Simulation summary

- orthorhombic ordered BeAg2Si0.5Ge0.5Se4 in Amm2, No. 38: PET-MAD-S 1.6 (machine-learned potential) volume 23 Å³ per atom
- In3Al2P5 in R3m, -1% biaxial strain in the (11-20) plane: PBEsol volume 23 Å³ per atom
- rhombohedral Zr5Si2C3 in R-3m, No. 166: r²SCAN volume 16 Å³ per atom
- NpAsTe in P4/nmm, +1% uniaxial strain along [001]: PBEsol volume 24 Å³ per atom
- orthorhombic Ti4MoGeSi2 in Imm2, No. 44, +1.2% equibiaxial strain in (001): PBEsol volume 15 Å³ per atom
- monoclinic K7Ag5Sb4O16 in P2, No. 3: PBEsol volume 15 Å³ per atom
- rhombohedral Pb3Cd2Se5 in R-3m, No. 166: PBEsol volume 26 Å³ per atom
- orthorhombic TaAs2BiO10 in Fmm2, No. 42, at 8 GPa: LDA volume 11 Å³ per atom
- ZrNi2Si2 in I4/mmm: r²SCAN+rVV10 volume 13 Å³ per atom [observed: volume 13.61 Å³/atom (diffraction)]
- orthorhombic NbPdSi in Pnma, No. 62, -1% equibiaxial strain in (001): PET-OMAD-S (machine-learned potential) volume 15 Å³ per atom
- hexagonal KVSe2 in P63/mmc, No. 194: MACE-MPA-0 (machine-learned potential) volume 23 Å³ per atom
- VCr2GaB4 in Pmmm: SevenNet-l3i5 (machine-learned potential) volume 9 Å³ per atom